PBE predicts that FePdSc (space group Imma, No. 74) has a density of states N(E) averaged over approximately E$_{F}$ ± 0.2 eV of 0.907 states/eV per atom, a spin polarization near the Fermi level of -42.52 % and a maximum site-projected spin moment of 2.420 μ_B.
PBE predicts that Co$_{7}$Pd$_{3}$ (space group P3m1, No. 156) has a density of states N(E) averaged over approximately E$_{F}$ ± 0.2 eV of 0.940 states/eV per atom, a spin polarization near the Fermi level of -67.43 % and a maximum site-projected spin moment of 1.899 μ_B.
LDA gives NiSe (space group P63mc) a density of states N(E) averaged over approximately E$_{F}$ ± 0.2 eV of 1.095 states/eV per atom and an average band velocity magnitude at E$_{F}$ of 3.733 10⁵ m/s.
PBEsol gives CdSbSnI (space group Pmmn) a density of states N(E) averaged over approximately E$_{F}$ ± 0.2 eV of 0.378 states/eV per atom.
PBEsol gives HfKLaNbO$_{6}$ (space group F-43m, No. 216) (at 3 GPa) a density of states N(E) averaged over approximately E$_{F}$ ± 0.2 eV of 0.240 states/eV per atom.
revTPSS gives LiCaAgAl (space group F-43m) a density of states N(E) averaged over approximately E$_{F}$ ± 0.2 eV of 0.549 states/eV per atom and an average band velocity magnitude at E$_{F}$ of 4.759 10⁵ m/s.
PBEsol gives FeNi (space group C2/m, No. 12) ((100)-plane biaxial strain: +1.5%) a density of states N(E) averaged over approximately E$_{F}$ ± 0.2 eV of 0.869 states/eV per atom, an average band velocity magnitude at E$_{F}$ of 3.027 10⁵ m/s, a spin polarization near the Fermi level of -62.12 % and a maximum site-projected spin moment of 2.683 μ_B. In the lab, unstrained Fe0.5Ni0.5 (alloy, Fm-3m) shows an ordered moment of 2.6 μB (for Fe, neutron diffraction and magnetometry).
PBEsol gives CN$_{3}$Ti$_{4}$ (space group C2/m, No. 12) ((001)-plane biaxial strain: -1.2%) a density of states N(E) averaged over approximately E$_{F}$ ± 0.2 eV of 0.357 states/eV per atom, an E(ε) − E(0) of 5.780 meV per atom and a mean in-plane stress σ$_{∥}$ (positive = tensile) of -8.144 GPa.
r2SCAN+D3(BJ) gives epsilon-Cu$_{3}$Sn (space group Pmmn, No. 59) a density of states N(E) averaged over approximately E$_{F}$ ± 0.2 eV of 0.254 states/eV per atom.
r2SCAN predicts that CoPd (space group P4/mmm, No. 123) has a density of states N(E) averaged over approximately E$_{F}$ ± 0.2 eV of 0.778 states/eV per atom, an average band velocity magnitude at E$_{F}$ of 4.396 10⁵ m/s, a spin polarization near the Fermi level of -67.38 % and a maximum site-projected spin moment of 2.117 μ_B. When CoPd (phase not stated) is measured, the ordered moment is 1.97 μB (for Co, neutron diffraction).
revTPSS predicts that Co$_{3}$Mn$_{2}$Pt$_{3}$ (space group P-4m2, No. 115) has a density of states N(E) averaged over approximately E$_{F}$ ± 0.2 eV of 1.210 states/eV per atom, a spin polarization near the Fermi level of -21.66 % and a maximum site-projected spin moment of 3.562 μ_B.
PBEsol predicts that Be$_{5}$Pd (space group F-43m, No. 216) ((110)-plane biaxial strain: +0.5%) has a density of states N(E) averaged over approximately E$_{F}$ ± 0.2 eV of 0.147 states/eV per atom.
PBEsol gives Au5Sn (space group R32) a density of states N(E) averaged over approximately E$_{F}$ ± 0.2 eV of 0.271 states/eV per atom.
LDA gives Hf$_{2}$N$_{4}$TiV (space group Cmmm, No. 65) (+2% (001) biaxial strain, out-of-plane dimension fixed) a density of states N(E) averaged over approximately E$_{F}$ ± 0.2 eV of 0.452 states/eV per atom, a spin polarization near the Fermi level of -6.22 % and a maximum site-projected spin moment of 1.036 μ_B.
LDA predicts that WReS3Se (space group P3m1) has a density of states N(E) averaged over approximately E$_{F}$ ± 0.2 eV of 0.590 states/eV per atom and a maximum site-projected spin moment of 0.000 μ_B.
PBE gives Ta2ZrC3 (space group P-3m1) a density of states N(E) averaged over approximately E$_{F}$ ± 0.2 eV of 0.299 states/eV per atom.
LDA predicts that V4P2O (space group P-6m2) has a density of states N(E) averaged over approximately E$_{F}$ ± 0.2 eV of 1.170 states/eV per atom.
PW91 predicts that Si$_{6}$Ta$_{2}$Ti (space group C222, No. 21) has a density of states N(E) averaged over approximately E$_{F}$ ± 0.2 eV of 0.246 states/eV per atom.
AM05 gives LaSr (space group Pm-3m, No. 221) a density of states N(E) averaged over approximately E$_{F}$ ± 0.2 eV of 1.657 states/eV per atom, an average band velocity magnitude at E$_{F}$ of 2.712 10⁵ m/s and an E − E(Cmmm) of 57.16 meV per atom.
r2SCAN+rVV10 gives CdIn$_{2}$O$_{6}$Sn (space group P-6m2, No. 187) a density of states N(E) averaged over approximately E$_{F}$ ± 0.2 eV of 0.089 states/eV per atom.
PBEsol gives CdFeMg$_{2}$O$_{4}$ (space group P4/mmm, No. 123) (at 10 GPa) a density of states N(E) averaged over approximately E$_{F}$ ± 0.2 eV of 0.371 states/eV per atom, a spin polarization near the Fermi level of -69.78 % and a maximum site-projected spin moment of 2.713 μ_B.
PBE gives Co4N (space group Pm-3m) a density of states N(E) averaged over approximately E$_{F}$ ± 0.2 eV of 1.344 states/eV per atom, a spin polarization near the Fermi level of -81.47 % and a maximum site-projected spin moment of 1.928 μ_B. In experiments on Co4N (Pm-3m), the ordered moment is 1.43 μB (film, for Co, 300 K, XMCD).
PBEsol predicts that SnPtSe4 (space group P-3m1) has a density of states N(E) averaged over approximately E$_{F}$ ± 0.2 eV of 0.182 states/eV per atom.
MS2 predicts that an ultrathin sheet of MoReS$_{4}$ (+6% in-plane biaxial strain) has a density of states N(E) averaged over approximately E$_{F}$ ± 0.2 eV of 0.514 states/eV per atom.
r2SCAN gives HfSiTa (space group Ima2, No. 46) a density of states N(E) averaged over approximately E$_{F}$ ± 0.2 eV of 0.496 states/eV per atom.
PBEsol predicts that CrMn$_{2}$Ni$_{3}$P$_{3}$ (space group Amm2, No. 38) ((010)-plane biaxial strain: -2%) has a density of states N(E) averaged over approximately E$_{F}$ ± 0.2 eV of 0.771 states/eV per atom, a spin polarization near the Fermi level of -24.71 %, a maximum site-projected spin moment of 2.357 μ_B, an E(ε) − E(0) of 8.527 meV per atom and a mean in-plane stress σ$_{∥}$ (positive = tensile) of -6.192 GPa.
rev-vdW-DF2 gives MoW$_{3}$ (space group P2/m, No. 10) (-2.4% (100) biaxial strain, out-of-plane dimension fixed) a density of states N(E) averaged over approximately E$_{F}$ ± 0.2 eV of 0.487 states/eV per atom and an average band velocity magnitude at E$_{F}$ of 7.671 10⁵ m/s.
PBE predicts that GePt$_{3}$ (space group C2/m, No. 12) (at 12 GPa) (remark: doubtful) has a density of states N(E) averaged over approximately E$_{F}$ ± 0.2 eV of 0.243 states/eV per atom.
WC gives a sheet of Hf2VSe6 (+1.2% biaxial strain in its plane) a density of states N(E) averaged over approximately E$_{F}$ ± 0.2 eV of 0.526 states/eV per atom, a spin polarization near the Fermi level of 84.70 % and a maximum site-projected spin moment of 1.161 μ_B.
LDA predicts that C$_{4}$Nb$_{3}$Ta (space group P-6m2, No. 187) (remark: doubtful) has a density of states N(E) averaged over approximately E$_{F}$ ± 0.2 eV of 0.420 states/eV per atom.
r2SCAN predicts that Co3PtSi4 (space group R3) (+2.25% shear strain between [11-20] and [0001]) has a density of states N(E) averaged over approximately E$_{F}$ ± 0.2 eV of 0.415 states/eV per atom.
PBEsol gives CoPb (space group Pm-3m, No. 221) (at the lattice parameters of CoSn) a density of states N(E) averaged over approximately E$_{F}$ ± 0.2 eV of 1.042 states/eV per atom, an average band velocity magnitude at E$_{F}$ of 2.787 10⁵ m/s, a spin polarization near the Fermi level of -55.79 %, a G$_{VRH}$ of 25.77 GPa, a polycrystalline Young's modulus (Hill) of 73.95 GPa and a c$_{11}$ of 220.5 GPa.